First-principles data

KFeF6 in R-3 was studied in r2SCAN, where its net magnetic moment equals 0.4 μB/atom. Mn2PtNiN in P4/mmm (at 10 GPa) was studied in WC, where its net magnetic moment equals 1.4 μB/atom. VCo4Ga3 in I4/mmm was studied in r2SCAN+rVV10, where its net magnetic moment equals 0.3 μB/atom. CrGa2Bi2 in Ibam was studied in MGGAC, where its net magnetic moment equals 0.4 μB/atom. Pu2Co in P-62m (+1.2% biaxial strain in the (0001) plane) was studied in PBEsol, where its net magnetic moment equals 3.5 μB/atom. Within WC, zinc-blende manganese(II) telluride is found to have a net magnetic moment of 2.4 μB/atom. Zr6VCrMn8 in I4/mmm was studied in PBEsol (remark: doubtful), where its net magnetic moment equals 0.2 μB/atom. MnAuZn6 in P4/mmm (spins alternating (001) planes) was studied in r2SCAN, where its net magnetic moment equals 0.0 μB/atom. Within r2SCAN, NiPO4 in I41/a (at 6 GPa) is found to have a net magnetic moment of 0.5 μB/atom. Ni12In2AlGa in I4/mmm was studied in PBEsol, where its net magnetic moment equals 0.2 μB/atom. TbCuAs2 in P4/nmm was studied in WC, where its net magnetic moment equals 1.5 μB/atom. Within OFR2, Mn3Ga2Si in Cmmm is found to have a net magnetic moment of 1.2 μB/atom. Rb2MnBr4 in I4/mmm (on the lattice of Rb2MnCl4) was studied in rSCAN, where its net magnetic moment equals 0.7 μB/atom. Fe2CoMn3 in P2/m was studied in HSE06, where its net magnetic moment equals 0.0 μB/atom. YbMn2Ge2 in I4/mmm (-1.6% biaxial strain in the (001) plane) was studied in r2SCAN (remark: not the ground state; 4f moments left out), where its net magnetic moment equals 1.5 μB/atom. Ba2LaRuO6 in P-1 was studied in M05-2X, where its net magnetic moment equals 0.3 μB/atom. Within r2SCAN+D3(BJ), NbZrV2Se8 in P2/m (at 1 GPa) is found to have a net magnetic moment of 0.2 μB/atom. Within MGGAC, MnCo3 in P4/mmm is found to have a net magnetic moment of 2.1 μB/atom. Experiment gives Co0.75Mn0.25 (alloy, Fm-3m) a saturation moment per atom of 0.5 μB (magnetisation). Fe6GaGe in P4/mmm (+3% biaxial strain in the (001) plane, other dimensions held) was studied in PBEsol, where its net magnetic moment equals 1.7 μB/atom. MgCrF5 in C2/c was studied in AK13, where its net magnetic moment equals 0.4 μB/atom. Within PBEsol, Au6Mn5 in Immm (remark: not the ground state) is found to have a net magnetic moment of 1.8 μB/atom. Within HISS, ZrMn6Ge6 in P6/mmm (spins parallel) is found to have a net magnetic moment of 1.2 μB/atom. Within LDA (VWN), VCu3 in Pm-3m (on the lattice of VIr3) is found to have a net magnetic moment of 0.7 μB/atom. Within r2SCAN, ordered Cr4In0.5Ga0.5 in P4/m is found to have a net magnetic moment of 0.0 μB/atom.